We ran r2SCAN on HfPtSi (Pnma) and found that its shear modulus (Hill average) is 111.3 GPa, its Young's modulus (Hill average) is 283.5 GPa, its Poisson's ratio (Hill average) is 0.273, its longitudinal speed of sound in a polycrystal is 5.061 km/s, its transverse speed of sound in a polycrystal is 2.827 km/s and its elastic Debye temperature is 372.1 K.

When ScMoC2 (P63/mmc) is calculated with r2SCAN, the density of states within about 0.2 eV of the Fermi level is 0.626 states/eV per atom.

We ran HSE06 on Cu$_{2}$Al (P4/nmm) and found that its volume is 13.7 Å³ per atom.

Experiment gives YPO4 (I41/amd) a highest zone-centre phonon of 1056 cm⁻¹ (295 K, micro-Raman). When xenotime YPO$_{4}$ (I4$_{1}$/amd) is calculated with r2SCAN (remark: without LO-TO splitting), the top optical phonon is 1058 cm⁻¹.

We ran PBEsol+DMFT on MnRe$_{2}$FeB$_{4}$ (Pm) and found that its largest lasting moment of a d shell in the paramagnet is 1.615 μB and its largest instantaneous moment of a d shell is 2.400 μB.

When NiIn$_{2}$ (Fm$\bar{3}$m) (+1% (001) biaxial strain) is calculated with SevenNet-l3i5 (machine-learned potential), the lowest optical phonon at the zone centre (negative if imaginary) is 109.4 cm⁻¹.

When Ir$_{5}$Ni (P4/mmm) (-2% (110) biaxial strain) is calculated with PBEsol, the calculated band gap is 0.00 eV.

We ran PET-OMat-S (machine-learned potential) on HfTa$_{2}$V$_{3}$N$_{6}$ (P$\bar{6}$m2) and found that its elastic constant C44 is 91.67 GPa, its Poisson's ratio (Hill average) is 0.303, its longitudinal speed of sound in a polycrystal is 6.656 km/s, its transverse speed of sound in a polycrystal is 3.537 km/s and its elastic Debye temperature is 548.2 K.

We ran HISS on RaAgSF (P4/nmm) and found that its bulk modulus is 54 GPa.

When MgTi2Pd3 (P4/mmm) is calculated with PBEsol, the density is 8.002 g/cm³, the mean distance to the nearest neighbour is 2.732 Å, the lattice constant a is 2.861 Å, the lattice constant c is 11.14 Å and the mean distance from the Ti site to its 14 nearest neighbours is 2.910 Å.

We ran PET-OMat-S+D3(BJ) (machine-learned potential) on Ga2Al3Sb5 (R3m) and found that its mean lattice thermal conductivity at 300 K is 25.79 W/(m K), its lattice thermal conductivity across the c axis at 300 K is 28.39 W/(m K), its lattice thermal conductivity along the c axis at 300 K is 20.59 W/(m K) and its mean lattice thermal conductivity at 300 K with a single isotope of each element is 26.23 W/(m K).

When Ba$_{2}$CaTaO$_{6}$ (C2/m) is calculated with PBEsol, the lowest optical phonon at the zone centre (negative if imaginary) is 45.07 cm⁻¹.

We ran rVV10 on PbCdBr2I2 (C2/m) (+3.38% shear strain between [010] and [001]) and found that its calculated smallest direct gap is 2.370 eV.

We ran revTPSS on ZnCd$_{3}$Te$_{4}$ (R3m) (remark: doubtful: it includes the strain energy of another functional's geometry) and found that its energy of formation is -0.35 eV per atom.

Experiment gives unstrained Cu2GeS3 (Cc) a band gap of 1.59 eV (exciton photoluminescence). We ran HISS on monoclinic Cu2GeS3 (Cc) (+0.8% uniaxial strain along [001]) and found that its calculated band gap is 1.97 eV.

We ran OFR2 on FeCoB$_{2}$ (Imm2) and found that its energy of formation is -0.19 eV per atom.

We ran HSE06 on CaNiPt2Al2 (Cmmm) and found that its bulk modulus is 133 GPa.

We ran PBEsol on CoPt4 (I4/mmm) and found that its net moment is 0.56 μB per atom.

When Pb2Zn2Se3Te (R3m) (on the lattice of Cd2Zn2Se3Te) is calculated with WC, the calculated smallest direct gap is 0.925 eV.

When IrNiGeSi (Pmn2$_{1}$) is calculated with HSE03+SOC, the calculated band gap is 0.00 eV.

When PbRhCl$_{6}$ (R$\bar{3}$m) (in the BaRhCl$_{6}$ lattice) is calculated with MS0, the density of states within about 0.2 eV of the Fermi level is 0.527 states/eV per atom, the spin polarisation near the Fermi level is -95.16 % and the largest spin moment on one atom is 0.495 μB.

When Ba$_{2}$HfO$_{4}$ (Pbam) is calculated with PBEsol, the hole mass (harmonic mean over directions) is 1.343 m_e, the shear modulus (Hill average) is 44.33 GPa, the Young's modulus (Hill average) is 116.9 GPa, the Poisson's ratio (Hill average) is 0.319 and the longitudinal speed of sound in a polycrystal is 4.720 km/s.

When AlN (F$\bar{4}$3m) (uniaxial [110] strain of -1%) is calculated with MEAM (force field), the energy relative to the unstrained cell is 0.658 meV/atom and the uniaxial stress, positive in tension is -2.062 GPa.

When MgAg$_{2}$Cu (I4/mmm) is calculated with HSE12s, the lowest optical phonon at the zone centre (negative if imaginary) is 84.38 cm⁻¹.